Calculated properties

HgCdH$_{3}$F (#38) by DFT (r2SCAN) (remark: doubtful: it includes the strain energy of another functional's geometry) => formation energy -0.25 eV per atom
α-ZrNCl (Pmmn) by PBE0@PBE => calculated smallest direct gap 3.789 eV [experiment: ZrNCl (R-3m): smallest direct gap = 3.4 eV (at an unstated temperature, by optical absorption)]
PtCoSi$_{2}$ (#4), -3% (001) biaxial strain by DFT (PBE) => volume 12.9 Å³ per atom
AlMnO$_{3}$ (#2) by SevenNet-l3i5 (machine-learned potential) => volume 9.8 Å³ per atom
Sb$_{4}$Se$_{3}$Te$_{3}$ (#31), ε$_{biax}$ = +1% in the (010) plane, all other strains zero by HSE06@PBE => calculated band gap 0.65 eV [experiment: unstrained Sb2Se1.5Te1.5 (alloy): optical gap = 0.09 eV (optical properties)]
AlGa$_{2}$P$_{3}$ (#119), +0.5% [100] uniaxial strain by HSE06@PBE => calculated smallest direct gap 2.464 eV
sodium metaphosphate (#167), ε$_{biax}$ = +3% in the (0001) plane, all other strains zero by SevenNet-0 (machine-learned potential) => energy relative to the unstrained cell 5.516 meV/atom, mean in-plane stress, positive in tension 1.852 GPa
Pt$_{5}$Ba (#191), -1.5% (0001) biaxial strain by DFT (r2SCAN) (remark: doubtful) => energy relative to the unstrained cell 6.811 meV/atom
Pd$_{4}$Ir$_{4}$GeSi$_{7}$ (#6), shear strain of +1.5% between the [010] and [001] directions by PET-OMat-S (machine-learned potential) => energy relative to the unstrained cell 0.753 meV/atom, shear stress 1.076 GPa
AuPt (#166) by DFT (LDA) => formation energy 0.02 eV per atom
In2GaAlP4 (Cm) by DFT (r2SCAN) => lowest optical phonon at the zone centre (negative if imaginary) 60.68 cm⁻¹, mean electronic relative permittivity 8.962, long-wavelength refractive index (mean over directions) 2.994
Sn$_{2}$MoSe$_{6}$ (#12) by DFT (LDA) => net magnetic moment 0.00 μB per atom